{"formula": "TiV3O8", "sg": "Cmmm", "case": "N substituting for O (site 3 of 3), 1 in 16", "xc": "r2SCAN", "density of states within about 0.4 eV of the Fermi level [states/eV per atom]": 0.244, "spin polarisation near the Fermi level [%]": 99.42, "net spin moment of the cell [μB]": 5, "largest spin moment on one atom [μB]": 0.996}
{"formula": "Sn2SiGeO8", "sg": "Immm", "xc": "r2SCAN", "volume [Å³ per atom]": 10.3}
{"formula": "Li3PSe4", "sg": "I-42m", "case": "Pb at the Li position (site 2 of 2), sublattice concentration 1/12", "xc": "PBE", "lattice constant a [Å]": 5.968, "lattice constant c [Å]": 11.14, "mean distance from the doped site to its 4 nearest neighbours [Å]": 2.928, "change in volume per atom [%]": 4.993}
{"formula": "SrPtGe3", "sg": "I4mm", "case": "(100) surface, 9.0 Å film", "xc": "r2SCAN", "density of states within about 0.2 eV of the Fermi level [states/eV per atom]": 0.332}
{"formula": "TaSi3C4", "sg": "P3m1", "xc": "r2SCAN", "density of states within about 0.4 eV of the Fermi level [states/eV per atom]": 0.134}
{"formula": "cubic Li2S", "case": "(110) surface plane, 4.0-Å-thick slab", "xc": "PBE", "surface energy [J/m²]": 0.47}
{"formula": "WMoSi4", "sg": "P4/mmm", "case": "neutral Si antisite on the Mo site, vs. pure elements, 24 atoms/cell", "xc": "WC", "remark": "doubtful: it includes the strain energy of another functional's geometry", "defect formation energy [eV]": 5.29}
{"formula": "Cd3S2Te", "sg": "C2/m", "xc": "optB88-vdW", "energy of formation [eV per atom]": -0.57}
{"formula": "ZrTiGe2Si2", "sg": "C2", "xc": "MACE-MPA-0 (machine-learned potential)", "volume [Å³ per atom]": 16.1}
{"formula": "Ag", "sg": "Fm-3m", "xc": "PBEsol", "lattice constant a [Å]": 4.053, "density [g/cm³]": 10.77, "mean distance to the nearest neighbour [Å]": 2.866, "shortest distance between two atoms [Å]": 2.866, "observed": "a = 4.085 Å (fcc), density = 10.5 g/cm³ (cubic close-packed)"}
{"formula": "Li5Al4", "sg": "C2/m", "case": "Ge at the Al position (next to 3 Al and 11 Li), sublattice concentration 1/32", "xc": "r2SCAN", "lattice constant a [Å]": 7.706, "lattice constant b [Å]": 4.444, "lattice constant c [Å]": 8.386, "mean distance from the doped site to its 14 nearest neighbours [Å]": 2.928, "change in volume per atom [%]": -0.336}
{"formula": "Hf3ZrO8", "sg": "P-42m", "case": "neutral vacancy on the O sublattice (next to 1 Hf and 1 Zr), supercell size: 48 atoms", "xc": "r2SCAN", "largest shift of a host atom [Å]": 0.253}
{"formula": "Ta2PdSe6", "sg": "C2/m", "case": "2D sheet, 2 layers thick", "xc": "optB88-vdW", "density of states within about 0.2 eV of the Fermi level [states/eV per atom]": 0.134}
{"formula": "Cu2InGaO4", "sg": "P-6m2", "case": "neutral Ga antisite on the Cu site (site 1 of 3), supercell size: 48 atoms", "xc": "PBE", "mean outward shift of the defect site's first shell of neighbours [Å]": 0.023, "largest shift of a host atom [Å]": 0.090}
{"formula": "WMoSe4", "sg": "Pmma", "case": "sheet, 2 layers", "xc": "PBE", "calculated band gap [eV]": 1.14, "observed": "Mo0.5W0.5Se2 (monolayer, P63/mmc): optical gap = 1.65 eV (monolayer, 12 K, photoluminescence)"}
{"formula": "CdCl2-type CdBr2", "sg": "R-3m", "xc": "PBE+D3(BJ)", "energy of formation [eV per atom]": -1.08, "observed": "formation enthalpy = -314.4 kJ/mol (293 K)"}